First-principles data

FeCo2Ni [I-4m2], -0.8% biaxial strain in the (001) plane; PBEsol+DMFT; largest lasting magnetic moment of any d shell in the paramagnetic regime: 1.906 Bohr magnetons; max. d-shell μ_inst: 2.415 Bohr magnetons
LaFe2Ge [P6_3/mmc, no. 194]; DFT-PBEsol; atomic volume: 18.4 Å3/atom
Nb6MnMg [Pm-3, no. 200], -1.6% axial strain in the [111] direction; DFT-PBEsol (remark: doubtful: the average over energy may be far from the value at the Fermi level itself, and can even change the other way); near-Fermi-level density of states (DOS, window half-width ≈ 0.2 eV): 0.736 states/eV per atom
Ni2CoGaO6 [R3], +1% biaxial strain in the (0001) plane; DFT-HSE06; largest single-site spin moment (m_max): 1.630 Bohr magnetons
Sr3RuFe2Se9 [P-3m1, no. 164]; DFT-HSE06 (remark: doubtful); magnetic moment: 0.37 μB/atom
InGa3BBi5 [R3m, no. 160]; DFT-PBEsol; E_f: 0.30 eV atom⁻¹
FePt6Ni [P4/mmm, no. 123]; DFT-PBEsol (remark: doubtful); spin polarization ratio near the Fermi energy: -24.23 %
C10H12N2O8S2 [P-1, no. 2]; rVV10; calculated smallest valence-to-conduction band gap at the same k-point: 3.335 eV
MnPd3Zn4 [P4/mmm, no. 123], (001)-plane biaxial strain: +2%; DFT-PBEsol; magnetic moment: 0.38 μB/atom
CaZnO2 [Pmmn], +1.2% biaxial strain in the (001) plane; rigid-ion Morse (force field); atomic volume: 11.6 Å3/atom
Ba4Li8SnBiAs6 [I-42m]; DFT-r2SCAN; near-Fermi-level density of states (DOS, window half-width ≈ 0.4 eV): 0.385 states/eV per atom
lonsdaleite Si; DFT-HSE06; atomic volume: 20.1 Å3/atom; vs measured: Si (Fd-3m): volume 20.02 Å³/atom (298 K, diffraction)